First-principles data

1. CdI2-type SiS2, uniaxial strain ε = +1% along [11-20]: rev-vdW-DF2 (remark: without LO-TO splitting) ω_max(Γ) 554 cm^-1 [experimental value: unstrained SiS2 (bulk chain structure of edge-sharing tetrahedra, Ibam): highest zone-centre phonon = 630 cm⁻¹ (Raman)]
2. Ga3BN2P2 in P-4m2: HSE06 hybrid DFT effective mass of electrons 0.22 mₑ
3. In2ZrF6 in P-3m1: vdW-DF3-opt2 (remark: without LO-TO splitting) ω_max(Γ) 552 cm^-1
4. MgTaCo2 in P4/mmm: WC average DOS within approximately ±0.2 eV of the Fermi level 0.647 states/eV per atom, average Fermi velocity 3.005 10⁵ m/s, spin polarisation of the electronic states near the Fermi level 31.82 %, largest single-site spin moment (m_max) 0.566 Bohr magnetons
5. SrCuBiSe3 in P21/m: DFT (PBEsol) effective mass of electrons 0.25 mₑ
6. CaZn2Ge2 in Fmmm: r2SCAN meta-GGA density ρ 5.477 g cm⁻³, average distance from each atom to its closest neighbor 2.662 Å, mean interatomic distance between germanium and its 5 nearest neighbouring atoms 2.535 Å
7. Ba2As in I4/mmm, +3% isotropic strain within the (100) plane: DFT (PBEsol) lattice constant c 18.33 Å, density ρ 5.183 g cm⁻³, average distance from each atom to its closest neighbor 3.408 Å, shortest center-to-vertex distance in the Ba coordination polyhedron 3.384 Å, longest Ba–X distance (X = first-shell neighbor) 3.625 Å, strain perpendicular to the (100) plane -1.336 % [experimental value: unstrained Ba2As (I4/mmm): a = 5.13, c = 17.36 Å (diffraction)]
8. SrSe3 in P-421m: evGW0@r²SCAN computed smallest valence-to-conduction band gap at the same k-point 2.511 eV